Calculated properties

Compound & Space group & Case & Functional & Remark & Result & lab value \\
\hline
Mn3 Ni2 Pd3 Pt2 & P4mm, #99 & - & LDA & doubtful & density of states N(E) averaged over approximately E_F ± 0.2 eV 1.311 states/eV per atom & - \\
1T-hafnium(IV) telluride & - & - & rev-vdW-DF2 & - & density of states N(E) averaged over approximately E_F ± 0.2 eV 0.291 states/eV per atom; avg. Fermi velocity v_F 4.603 10⁵ m/s; arithmetic mean of the Voigt and Reuss shear moduli 21.96 GPa; VRH-averaged elastic modulus E 52.48 GPa; elastic tensor component C11 76.59 GPa; elastic tensor component C12 14.35 GPa & - \\
Br3 Cs1 Hf1 & P6_3/mmc, #194 & lattice parameters set to CsHfI3 values & PBEsol & - & density of states N(E) averaged over approximately E_F ± 0.2 eV 0.632 states/eV per atom & - \\
Ca1 Mn2 Sb2 & P-3m1, #164 & +3% biaxial strain in (0001), no Poisson relaxation & LDA (VWN) & not the ground state & density of states N(E) averaged over approximately E_F ± 0.2 eV 1.347 states/eV per atom; spin polarization P close to the Fermi level -47.02 %; maximum spin magnetic moment on a single atom 3.130 μ_B & unstrained Ca1 Mn2 Sb2 (trigonal CaAl2Si2-type, P-3m1): ordered moment = 2.8 μB (for Mn, neutron diffraction) \\